DFT results

rocksalt yttrium monoarsenide [Fm-3m]; r2SCAN; density of states within about 0.4 eV of the Fermi level: 0.075 states/eV per atom
BaNCSCl [P21/m], (010) surface, 9.3 Å film; r2SCAN; mean distance to the nearest neighbour: 1.960 Å; distance between the film's outermost nuclei: 7.671 Å; shortest distance between two atoms: 1.177 Å
CGeSi<sub>2</sub> [R3m], (11-20) facet, 3.4 Å thick; PBEsol; ionization energy: 4.87 eV
CuSi<sub>2</sub>Zr [P4/nmm]; PBEsol; lattice constant a: 3.679 Å; lattice constant c: 8.944 Å
CdMg<sub>2</sub>Te<sub>5</sub>Zn<sub>2</sub> [Imm2], (010) facet, 8.9 Å thick; HSE06; electron affinity: 3.24 eV
Cu<sub>5</sub>Mg<sub>3</sub> [Amm2], (010) facet, 6.0 Å thick; PET-MAD-S 1.6 (machine-learned potential); surface energy: 1.43 J/m²
BaO<sub>12</sub>PbSn<sub>4</sub>Sr<sub>2</sub> [P4/mmm]; PBE0@PBE; theoretical band gap: 3.74 eV
magnesium metavanadate (MgV<sub>2</sub>O<sub>6</sub>) [C2/m], neutral Mg-on-vanadium antisite defect, 27 atoms/cell; SCAN; net spin moment of the cell: 1 μB; largest spin moment on one atom: 0.417 μB
C<sub>2</sub>SiZr [P3m1], (11-20) facet, 8.2 Å thick; PBEsol (remark: doubtful: the cells may differ in a second way, such as a distortion that only some of them made, so their differences needn't come from the stated change); ionization energy: 3.59 eV
hafnium(IV) silicate (HfSiO<sub>4</sub>) [P2<sub>1</sub>], Al dopant on a Si site (site 1 of 2), 1-in-4 replacement; PBEsol; substitution energy: 2.63 eV
MoO<sub>6</sub>S<sub>3</sub>W<sub>2</sub> [Cmmm]; PET-OMAD-S (machine-learned potential); bulk modulus: 126 GPa
ReAg2Cl6 [R-3], sheet, 2 layers; PBE; magnetic moment: 0.33 μB per atom
titanium disilicide (TiSi<sub>2</sub>) [Immm], (010) facet, 11.9 Å thick; MACE-MPA-0 (machine-learned potential); surface energy: 1.93 J/m²
CdZnAs4 [F222], Te substituting for As, 1 in 16; SevenNet-l3i5 (machine-learned potential); substitution energy: 0.08 eV
Al<sub>2</sub>Ni<sub>3</sub>Sb<sub>2</sub> [Cm], (010) facet, 5.9 Å thick; PET-OMat-S (machine-learned potential); surface energy: 1.10 J/m²
HfN<sub>4</sub>Zr<sub>3</sub> [Imm2], (100) facet, 6.3 Å thick; PET-OMat-S (machine-learned potential); surface energy: 1.90 J/m²
GeSe<sub>2</sub>Sn [Pmc2<sub>1</sub>], 2D slab, 2-layer-thick film; rev-vdW-DF2 (remark: doubtful); electron affinity: 3.46 eV
Mg<sub>2</sub>O<sub>5</sub>SiZn [Cmme]; PBE; electron effective mass: 0.33 electron masses
L10 NiPd, (110) facet, 5.6 Å thick; MACE-MPA-0 (machine-learned potential); surface energy: 1.80 J/m²
Cu<sub>2</sub>F<sub>5</sub>Na<sub>3</sub> [I4/mmm], (110) facet, 7.1 Å thick; PBEsol; mean distance to the nearest neighbour: 2.053 Å; distance between the film's outermost nuclei: 5.788 Å; shortest distance between two atoms: 1.907 Å
α-quartz silicon(IV) oxide [P3<sub>1</sub>21], (0001) facet, 7.3 Å thick; PBE; electron affinity: 4.77 eV; vs measured: SiO2 (phase not stated): electron affinity 0.9 eV
NiPS3 [C2/m], sheet, 1 layer; r²SCAN+rVV10 (remark: not the ground state); ionization energy: 5.66 eV; vs measured: NiPS3 (C2/m): ionisation energy 6.2 eV (UV photoelectron spectroscopy)
K2NiF4-type barium orthoplumbate, (001) facet, 13.4 Å thick; revPBE+D3(BJ); ionization energy: 3.78 eV
Ga2AlInO6 [R3]; PBEsol; shear modulus (Hill average): 93.75 GPa; Young's modulus (Hill average): 243.7 GPa; highest zone-centre vibration of the computed cell: 667.1 cm⁻¹; energy of mixing from GaAlO3 and GaInO3 in the R-3 structure: 26.14 meV/atom; Poisson's ratio (Hill average): 0.300; longitudinal speed of sound in a polycrystal: 7.260 km/s
GeSiSn<sub>2</sub> [P3m1], Ga dopant on a Si site (next to 1 Ge and 3 Sn), 1-in-8 replacement; PBEsol (remark: doubtful); substitution energy: -0.30 eV
AsPd<sub>5</sub>Tl [P4/mmm], neutral missing Tl atom, 28 atoms/cell; PBEsol; density of states within about 0.4 eV of the Fermi level: 0.340 states/eV per atom
Li<sub>4</sub>Mn<sub>3</sub>Nb<sub>3</sub>O<sub>16</sub>Te<sub>2</sub> [Cm], neutral missing Li atom (site 1 of 4), 28-atom cell, μ<sub>i</sub> = μ<sub>i</sub>(pure element); r2SCAN (remark: not the ground state); formation energy: 2.31 eV
Ti2WSi6, (100) film, about 8 Å thick ({001} on the underlying tetragonal axes), with Ge for the outermost Si; PBE; density of states within about 0.2 eV of the Fermi level: 0.540 states/eV per atom
hcp elemental ruthenium, (10-10) facet, 7.0 Å thick; PBEsol; density of states within about 0.2 eV of the Fermi level: 1.406 states/eV per atom
CuScAsCl [R3m]; optB88-vdW; theoretical band gap: 0.00 eV
Al<sub>2</sub>As<sub>2</sub>GaP [P3m1], (0001) biaxial strain ε<sub>∥</sub> = +1.5%, ordered-cell indexing; HSE06; theoretical widest gap near the Fermi level: 1.703 eV; theoretical gap between filled and empty levels: 1.703 eV
O<sub>4</sub>SiSn [C2]; PBEsol; electron effective mass: 0.62 electron masses